DFT results

crystal & symmetry & system & measured & method & remark & result \\
\hline
SnGeO4 & #14 & - & - & PBEsol & - & shortest distance between two atoms 1.870 Å \\
ReO3-type AlF3 & - & Mg substitutional on Al (Mg_Al), sublattice concentration 1/8 & - & PBE & doubtful & net spin moment of the cell 0.318 μB; largest spin moment on one atom 0.022 μB \\
aluminum nitride AlN & - & 2D form & - & PBEsol & - & ionization energy 5.3 eV \\
Mg3Br5Cl & - & 2D form & - & PBEsol & - & electron affinity 2.4 eV \\
VNbO4 & P-421m & - & - & SevenNet-l3i5 (machine-learned potential) & - & volume 12 Å³/atom \\
tin oxide SnO2 & #154 & (0001) face, film thickness 10.6 Å & SnO2 (phase not stated): electron affinity 4.3 eV (conduction band minimum relative to vacuum) & HSE06@PBE & - & electron affinity 5.6 eV \\
lead tin oxide PbSn3O4 & #38 & 2D form, 2 layers thick & - & LDA & doubtful & electron affinity 3.2 eV \\
scandium zirconium titanium oxide Sc4Zr2TiO12 & #148 & - & - & rigid-ion Morse (force field) & - & elastic constant C44 127.3 GPa; highest zone-centre vibration of the computed cell 818.9 cm⁻¹; energy of mixing from Sc4Ti3O12 and Sc4Zr3O12 in the R-3 structure 7.593 meV/atom \\
Ti5Al2C3 & R-3m & - & a = 3.064, c = 48.23 Å (powder, X-ray diffraction) & LDA & - & lattice constant a 3.023 Å; lattice constant c 47.73 Å \\
WTiSiGe & #25 & Ta substitutional on W (Ta_W), sublattice concentration 1/8 & - & rev-vdW-DF2 & doubtful: it includes the strain energy of another functional's geometry & substitution energy -0.6 eV \\
Ge2Si & I4/mmm & sheet, 1 layer & - & rev-vdW-DF2 & - & work function 4.5 eV \\
intermetallic TiTaAl6 & #123 & neutral Ta monovacancy (V_Ta), supercell of 32 atoms & - & TPSS & - & density of states within about 0.4 eV of the Fermi level 0.318 states/eV per atom \\
SeS & #123 & - & - & PBEsol & doubtful: the cell and its end members may not have kept one structure & energy of mixing from Se and S in the Pm-3m structure 9.528 meV/atom \\
chalcopyrite ZnSiAs2 & #122 & Sb substitutional on Si (Sb_Si), sublattice concentration 1/8 & - & r2SCAN & - & lattice constant a 5.647 Å; lattice constant c 11.07 Å; mean distance from the doped site to its 4 nearest neighbours 2.670 Å; change in volume per atom 2.803 % \\
cesium rubidium tin iodide CsRbSnI6 & #216 & - & - & PBE & - & volume 47 Å³/atom \\
La3Sc & P63/mmc & - & - & PET-OMat-S (machine-learned potential) & - & elastic constant C44 9.37 GPa \\
Si3GeSn2 (100) & #119 & 6.2 Å slab, dangling bonds saturated with H & - & PBE0@PBE & - & ionization energy 5.3 eV \\
tantalum molybdenum nitride TaMo3N4 & #12 & (010) face, film thickness 7.2 Å & - & PBEsol & - & mean distance to the nearest neighbour 2.090 Å; distance between the film's outermost nuclei 5.551 Å; shortest distance between two atoms 2.026 Å \\
Na3OCl & #221 & Se substitutional on Cl (Se_Cl), sublattice concentration 1/8 & - & r2SCAN & - & substitution energy 2.4 eV \\
NaH2AlCO5 & Imma & - & - & HSE06@PBE & - & calculated widest gap near the Fermi level 7.411 eV; calculated gap between filled and empty levels 7.411 eV \\
Hf2CN & #123 & - & - & optB88-vdW & - & density of states within about 0.4 eV of the Fermi level 0.227 states/eV per atom; highest zone-centre vibration of the computed cell 568.1 cm⁻¹; energy of mixing from HfC and HfN in the Fm-3m structure -64.05 meV/atom \\
L10 TiAl (110) & - & film thickness 8.0 Å & - & r2SCAN & - & surface energy 1.8 J/m2 \\
zirconium titanium oxide ZrTiO4 & #12 & (001) face, film thickness 19.4 Å & - & PET-MAD-S 1.6 (machine-learned potential) & - & surface energy 1.3 J/m2 \\
GeSiO4 (010) & #65 & film thickness 15.3 Å & - & PBE & - & ionization energy 7.8 eV \\